DFT results

When PdSmKO3 (C2/m, #12) is calculated with r²SCAN, the volume is 15.3 Å3/atom. In experiments on it, the volume is 15.23 Å³/atom (294 K, diffraction).
When MoTl2KF6 (Fm-3m, #225) is calculated with r²SCAN+U, the formation energy from the elements is -2.52 eV/atom.
When K4TeI2 (P4122) (compare: mixture) is calculated with LDA, the V0 (LDA) is 50.05 Å3/atom and the LDA formation energy is -1.191 eV/atom.
When GdLu3S6 (P21/m) is calculated with r²SCAN+rVV10, the modulus of elasticity in shear is 41 GPa and the E-modulus is 105 GPa.
When Sc3ZnB4 (P-6m2) is calculated with r²SCAN, the net spin moment is 0.00 Bohr magnetons per atom.
When Bi2Hf5S13 (R-3m) is calculated with r²SCAN+rVV10, the net spin moment is 0.00 Bohr magnetons per atom.
We ran GGA-PBE on Pb6Ge4Te5S5 (R3m, #160) and found that its volume is 28.1 Å3/atom.
We ran r²SCAN on TaZrN3 (Pnma, #62) and found that its r2SCAN electronic dielectric constant is 11.55.
We ran r²SCAN+U+rVV10 on Mn3Cl5 (P-3m1, #164) and found that its formation energy from the elements is -1.48 eV/atom.
We ran r²SCAN on Sc3Li3C2Cl4 (P-3m1, #164) and found that its computed Eg is 1.01 eV.
We ran r²SCAN+U on CoCs2O3 (Cmcm, #63) and found that its volume is 22.4 Å3/atom.
We ran GGA-PBE on IrPr2LiO6 (P2_1/c, #14) (remark: 4f moments left out) and found that its net spin moment is 0.20 Bohr magnetons per atom.